Computed values

We ran rev-vdW-DF2 on WP4 (space group C2/c) and found that its calculated bandgap is 0.00 eV. When Mn2Rh3Sb (space group P-3m1) (+1.5% biaxial strain in the (0001) plane) is calculated with AM05, the calculated bandgap is 0.00 eV. We ran r2SCAN+D4 on C₂H₈N₄O₃ (space group P2₁/c) and found that its calculated bandgap is 5.85 eV. When P2 Si1 Zn1 (space group Pna2₁) is calculated with PBE0, the calculated bandgap is 2.96 eV. Experimentally, P2 Si1 Zn1 (chalcopyrite, I-42d) has a band gap of 2.1 eV (earlier experiments on single crystals). When MgAg2HfSe4 (space group I-4) is calculated with HSE12s, the calculated bandgap is 2.90 eV. When Ga9 Mn3 Y1 (space group C2/m) (+3% uniaxial strain along [001], other dimensions held) is calculated with DFT-HSE06, the calculated bandgap is 0.00 eV. When Ga2 Ni1 Ru3 (space group P-3m1) is calculated with PBEsol+DMFT, the calculated bandgap is 0.00 eV. We ran DFT-HSE06 on Ba1 Cu2 O2 (space group I4₁/amd) and found that its calculated bandgap is 2.68 eV. When Pt5 Sb1 Sn1 (space group P4/mmm) (at 6 GPa) is calculated with OFR2, the calculated bandgap is 0.00 eV. We ran WC on Ni2 Se3 (space group R-3) (-0.5% biaxial strain in the (0001) plane) and found that its calculated bandgap is 0.00 eV. We ran LAK on P2 Pb1 Si1 (space group P3m1) and found that its calculated bandgap is 0.63 eV. When Cs1 Cu2 P1 (space group I4₁/amd) (at 0.5 GPa) is calculated with DFT-PBEsol, the calculated bandgap is 0.75 eV. We ran DFT-HSE06 on Au3 Mg1 Ni3 Sc5 (space group Imm2) (on the lattice of MgSc5Cu3Ni3) and found that its calculated bandgap is 0.00 eV. We ran PBEsol+SOC on Fe3Ni (space group Cmmm) and found that its calculated bandgap is 0.00 eV. We ran vdW-DF3-opt1 on Au1 Co1 In4 Sr2 (space group Amm2) and found that its calculated bandgap is 0.00 eV. When Cu2ZnSiS2Se2 (space group Fmm2) (at 8 GPa) is calculated with HLE16, the calculated bandgap is 2.13 eV. We ran DFT-HSE06 on Li2Ba2BiSb (space group Imma) (+2% biaxial strain in the (001) plane, other dimensions held) and found that its calculated bandgap is 0.81 eV. We ran DD-r2SCANH on Br4 Cl2 K1 Li1 Te1 (space group C2) and found that its calculated bandgap is 4.19 eV. We ran HSE06+D3(BJ) on RuOCl2 (space group Immm) (at 2 GPa) and found that its calculated bandgap is 0.00 eV. When Mo4 Nb2 Ti3 (space group P-3m1) is calculated with HISS, the calculated bandgap is 0.00 eV. When C₈H₉N₃O₂S₂ (space group P-1) is calculated with DD-RSH-CAM, the calculated bandgap is 5.09 eV. When Bi4 Ge1 Se8 Sn1 (space group R3m) is calculated with DFT-HSE06, the calculated bandgap is 0.76 eV. When Mg1 Mn1 O6 Pb1 Zn1 (space group R3) is calculated with PBEsol+DMFT, the calculated bandgap is 1.71 eV. When RhMoO5 (space group Amm2) (at 2 GPa) is calculated with PBEsol+DMFT, the calculated bandgap is 0.00 eV. When Zr6CuBi2 (space group P-62m) is calculated with DFT-HSE06, the calculated bandgap is 0.00 eV. When RuCuAl4 (space group C2/m) (-1.5% uniaxial strain along [100]) is calculated with DFT-r2SCAN, the calculated bandgap is 0.00 eV. We ran HSE06+D3(BJ) on C₂₀H₁₄F₄O₄ (space group P-1) (at 1 GPa) and found that its calculated bandgap is 3.52 eV. We ran DFT (LDA) on As4 Ga3 In3 Sb2 (space group P3m1) and found that its calculated bandgap is 0.00 eV. When Pb2 S3 Se1 Sn2 (space group Cmmm) (+0.5% uniaxial strain along [001]) is calculated with DFT-PBEsol, the calculated bandgap is 0.00 eV. We ran BLYP on Cl6 K2 Sc1 Tl1 (space group R3) and found that its calculated bandgap is 3.49 eV. We ran DFT-PBEsol on Cd1 H6 Sr2 (space group I4/mmm) (on the lattice of Ba2CdH6) and found that its calculated bandgap is 0.76 eV. We ran rSCAN on Al1 C1 Ti1 W1 (space group P-3m1) and found that its calculated bandgap is 0.00 eV.